DFT results

Crystal, Symmetry, System, observed, Functional, Result
Ga₂In₄PAs₅, "P1, no. 1", "Sn_In defect (site 1 of 4), 1 in every 12 substituted", -, r2SCAN, lattice parameter along the a axis 4.200 Å; unit-cell parameter b 8.383 Å; lattice constant c 9.438 Å; avg. dopant–NN distance (4 neighbors) 2.642 Å; relative change in volume per atom 0.935 %
Ge8S3Te5, Pm, "Sb substituting for Te (site 1 of 5), 1 in 10", -, PBEsol, lattice parameter along the a axis 4.167 Å; unit-cell parameter b 4.009 Å; lattice constant c 22.89 Å; avg. dopant–NN distance (6 neighbors) 2.900 Å; relative change in volume per atom -0.410 %
In₂Hf₅, "P1̄, no. 2", "Pb_In defect, 1 in every 8 substituted", -, PBEsol, lattice parameter along the a axis 3.110 Å; unit-cell parameter b 7.010 Å; lattice constant c 7.651 Å; avg. dopant–NN distance (12 neighbors) 3.154 Å; relative change in volume per atom 0.450 %
AgCoZr₄, "P4/mmm, no. 123", -, -, r2SCAN, lattice parameter along the a axis 3.227 Å; lattice constant c 11.51 Å
FeW₂B₂, "P4/mbm, no. 127", -, "a = 5.69, c = 3.162 Å (U3Si2 type, high-temperature phase)", r2SCAN, lattice parameter along the a axis 5.757 Å; lattice constant c 3.153 Å
Ga₃NbTi₄, "I4/mcm, no. 140", -, -, r2SCAN, lattice parameter along the a axis 10.20 Å; lattice constant c 5.043 Å; density 6.246 g cm⁻³; mean nearest-neighbour distance 2.644 Å; minimum atomic pair distance r_min 2.522 Å
ordered Sr₀.₇₅Ca₀.₂₅Al₂, "Cm, no. 8", -, -, r2SCAN, lattice parameter along the a axis 10.02 Å; unit-cell parameter b 5.783 Å; lattice constant c 10.06 Å
InCu₂Ba, "R3̄m, no. 166", "Sn_In defect, 1 in every 8 substituted", -, r2SCAN, lattice parameter along the a axis 4.518 Å; lattice constant c 17.05 Å; avg. dopant–NN distance (6 neighbors) 2.636 Å; relative change in volume per atom -0.135 %
Heusler GaMnCo₂, "Fm3̄m, no. 225", "Si_Mn defect, 1 in every 8 substituted", -, r2SCAN, lattice parameter along the a axis 5.678 Å; avg. dopant–NN distance (8 neighbors) 2.387 Å; relative change in volume per atom 0.007 %
BaYSe2F, P4/mmm, "In substituting for Y, 1 in 8", -, r2SCAN, lattice parameter along the a axis 5.559 Å; lattice constant c 4.357 Å; avg. dopant–NN distance (2 neighbors) 2.189 Å; relative change in volume per atom -0.983 %
Ca5Bi3, P63/mcm, -, -, r2SCAN, lattice parameter along the a axis 9.210 Å; lattice constant c 7.107 Å
PdHf, "Cmcm, no. 63", -, "a = 3.33, b = 10.34, c = 4.29 Å (polycrystal, Rietveld refinement, on the paper's own axes)", r2SCAN, lattice parameter along the a axis 3.300 Å; unit-cell parameter b 10.32 Å; lattice constant c 4.344 Å
La₄GeP₂, "Cmcm, no. 63", -, -, r2SCAN, lattice parameter along the a axis 4.305 Å; unit-cell parameter b 13.92 Å; lattice constant c 14.07 Å; density 5.435 g cm⁻³; mean nearest-neighbour distance 2.922 Å; minimum atomic pair distance r_min 2.869 Å
geikielite (MgTiO3), R-3, "Cu substituting for Ti, 1 in 14", -, r2SCAN, lattice parameter along the a axis 5.049 Å; lattice constant c 13.87 Å; avg. dopant–NN distance (6 neighbors) 1.961 Å; relative change in volume per atom -0.270 %
Zr₁₁Y, "P6/mmm, no. 191", -, -, PBEsol, lattice parameter along the a axis 10.07 Å; lattice constant c 3.135 Å
PtCoSr₃O₆, "R3̄c, no. 167", "Al_Co defect, 1 in every 4 substituted", -, r2SCAN, lattice parameter along the a axis 9.576 Å; lattice constant c 11.23 Å; avg. dopant–NN distance (6 neighbors) 1.988 Å; relative change in volume per atom -0.169 %
IrSrGe₂, "C2/c, no. 15", -, -, r2SCAN, lattice parameter along the a axis 4.530 Å; unit-cell parameter b 17.42 Å; lattice constant c 4.318 Å
D019 SnNi₃, -, -, "a = 5.29, c = 4.24 Å (DO19)", r2SCAN, lattice parameter along the a axis 5.245 Å; lattice constant c 4.208 Å; density 9.765 g cm⁻³; mean nearest-neighbour distance 2.538 Å; minimum atomic pair distance r_min 2.509 Å
Ni₄ZrP₂, "P4₂/mnm, no. 136", "W_Zr defect, 1 in every 4 substituted", -, r2SCAN, lattice parameter along the a axis 6.865 Å; lattice constant c 3.517 Å; avg. dopant–NN distance (18 neighbors) 2.883 Å; relative change in volume per atom -1.643 %
MnFe5Co6, C2/m, "Pt substituting for Co (next to 6 Fe and 2 Mn), 1 in 12", -, PBEsol, lattice parameter along the a axis 6.929 Å; unit-cell parameter b 12.00 Å; lattice constant c 3.998 Å; avg. dopant–NN distance (8 neighbors) 2.533 Å; relative change in volume per atom 2.285 %
AlSr₂O₃H, "I4mm, no. 107", "Ga_Al defect, 1 in every 9 substituted", -, r2SCAN, lattice parameter along the a axis 3.765 Å; lattice constant c 12.85 Å; avg. dopant–NN distance (5 neighbors) 1.949 Å; relative change in volume per atom 0.601 %
BeSb₂, "C2/c, no. 15", -, -, r2SCAN, lattice parameter along the a axis 11.92 Å; unit-cell parameter b 11.92 Å; lattice constant c 9.320 Å
Rb2ScAgF6, Fm-3m, -, -, r2SCAN, lattice parameter along the a axis 8.822 Å
Ga4Al2N3P3, P2, "Si substituting for Al (site 1 of 2), 1 in 8", -, PBEsol, lattice parameter along the a axis 4.972 Å; unit-cell parameter b 4.913 Å; lattice constant c 7.834 Å; avg. dopant–NN distance (2 neighbors) 1.820 Å; relative change in volume per atom -0.319 %